{"formula": "cubic HfRhCoGa", "sg": "F-43m, cubic", "xc": "PBEsol+DMFT", "computed band gap [eV]": 0.00}
{"formula": "tetragonal NaMnAsO4", "sg": "I-4, tetragonal", "xc": "DFT-PBEsol", "computed band gap [eV]": 1.07}
{"formula": "tetragonal Rh4Cu2In2BC", "sg": "I4/mmm, tetragonal", "case": "+4.5% [110]/[001] shear strain", "xc": "DFT-HSE06", "computed band gap [eV]": 0.00}
{"formula": "tetragonal ScRu2P2", "sg": "I4/mmm, tetragonal", "xc": "OFR2", "computed band gap [eV]": 0.00}
{"formula": "triclinic C6H6Cl6FeO9Ru2", "sg": "P-1, triclinic", "case": "P = 1 GPa", "xc": "r2SCAN+rVV10", "computed band gap [eV]": 1.18}
{"formula": "K4Na2AsBi", "sg": "P-6m2", "xc": "DFT-HSE06", "computed band gap [eV]": 0.44}
{"formula": "hexagonal PtZn2Ge", "sg": "P6_3/mmc, hexagonal", "case": "(0001) in-plane biaxial strain of +3%, no out-of-plane cell relaxation", "xc": "DFT (LDA)", "computed band gap [eV]": 0.00}
{"formula": "tetragonal CsTlMnCl4Br2", "sg": "I-4m2, tetragonal", "xc": "DFT-HSE06", "computed band gap [eV]": 1.42}
{"formula": "orthorhombic C4H6N2Te2Ge", "sg": "Pmmn, orthorhombic", "xc": "DFT-r2SCAN", "computed band gap [eV]": 3.14}
{"formula": "cubic V2CoMg", "sg": "F-43m, cubic", "xc": "PBEsol+SOC", "computed band gap [eV]": 0.00}
{"formula": "monoclinic Cu2HgSnTe4", "sg": "C2, monoclinic", "xc": "DFT (LDA)", "computed band gap [eV]": 0.00}
{"formula": "La6TiNbBi10", "sg": "P-31m", "case": "-1% biaxial strain in the (0001) plane", "xc": "DFT-r2SCAN", "computed band gap [eV]": 0.00}
{"formula": "In2O3", "sg": "Cmc21", "case": "+3% biaxial strain in the (001) plane", "xc": "HSEsol", "computed band gap [eV]": 2.45, "lab value": "unstrained In2O3 (cubic bixbyite, Ia-3): band gap 2.9 eV"}
{"formula": "monoclinic InGaAl8As4P6", "sg": "Pm, monoclinic", "xc": "r2SCAN50", "computed band gap [eV]": 4.23}
{"formula": "orthorhombic MoP2 (molybdenum diphosphide)", "sg": "Cmc2_1, orthorhombic", "xc": "MS1", "computed band gap [eV]": 0.00, "lab value": "band gap 0 eV (orthorhombic Cmc21, metallic, no gap)"}
{"formula": "orthorhombic Sr2CuO3 (distrontium cuprate)", "sg": "Immm, orthorhombic", "case": "biaxially strained by -1.5% in the (100) plane", "xc": "DFT-r2SCAN", "computed band gap [eV]": 0.00, "lab value": "unstrained Sr2CuO3 (single-chain cuprate, Immm): band gap 1.5 eV"}
{"formula": "orthorhombic Sr4As2ClBr", "sg": "Cmmm, orthorhombic", "case": "ordering with P2/m symmetry, 62% of pairs unlike", "xc": "DFT-PBEsol", "computed band gap [eV]": 0.00}
{"formula": "SrPtCuZn", "sg": "R3m", "xc": "DFT-HSE06", "computed band gap [eV]": 0.00}
{"formula": "monoclinic Ga4Al3InAs6Sb2", "sg": "Cm, monoclinic", "xc": "DFT-PBEsol", "computed band gap [eV]": 0.23}
{"formula": "MgZrN2", "sg": "P3m1", "xc": "DFT-PBEsol", "computed band gap [eV]": 2.20}
{"formula": "monoclinic Ti6P3Se4S2", "sg": "C2/m, monoclinic", "xc": "r2SCAN+D3(BJ)", "computed band gap [eV]": 0.00}
{"formula": "orthorhombic Pb2BiTaO6", "sg": "Pmm2, orthorhombic", "xc": "DFT-HSE06", "computed band gap [eV]": 2.35}
{"formula": "monoclinic C6H11Cl3O2", "sg": "P2_1/c, monoclinic", "case": "P = 1 GPa", "xc": "HSE06+D3", "computed band gap [eV]": 7.27}
{"formula": "trigonal Ni2MoS2Se4", "sg": "P3m1, trigonal", "case": "same cell size and shape as V2MoS2Se4", "xc": "DFT-HSE06", "computed band gap [eV]": 0.00}
{"formula": "MnAlSn", "sg": "P4/nmm", "xc": "TASK", "computed band gap [eV]": 0.00}
{"formula": "orthorhombic TaMoRuCo4Rh", "sg": "Amm2, orthorhombic", "case": "-1.5% axial strain in the [100] direction", "xc": "HISS", "computed band gap [eV]": 0.00}
{"formula": "Ge4SF6", "sg": "R3", "xc": "r2SCAN+rVV10", "computed band gap [eV]": 3.30}
{"formula": "orthorhombic-I zirconia", "sg": "Pbca, orthorhombic", "xc": "DFT-HSE06", "computed band gap [eV]": 5.40, "lab value": "ZrO2 (phase not stated): band gap 5.8 eV (indirect)"}
{"formula": "orthorhombic Rh2NiCuAl4", "sg": "Amm2, orthorhombic", "case": "P = 20 GPa", "xc": "DFT-r2SCAN", "computed band gap [eV]": 0.00}
{"formula": "tetragonal AlTiTaO6", "sg": "P4_2nm, tetragonal", "xc": "GW (G₀W₀@r2SCAN)", "computed band gap [eV]": 3.69}
{"formula": "Hf3B4", "sg": "Immm", "case": "at 15 GPa", "xc": "DFT-HSE06", "computed band gap [eV]": 0.00}
{"formula": "rhombohedral Cd2Hg3S5", "sg": "R3m, rhombohedral", "case": "-1.2% axial strain in the [1-100] direction", "xc": "DFT-HSE06", "computed band gap [eV]": 0.92}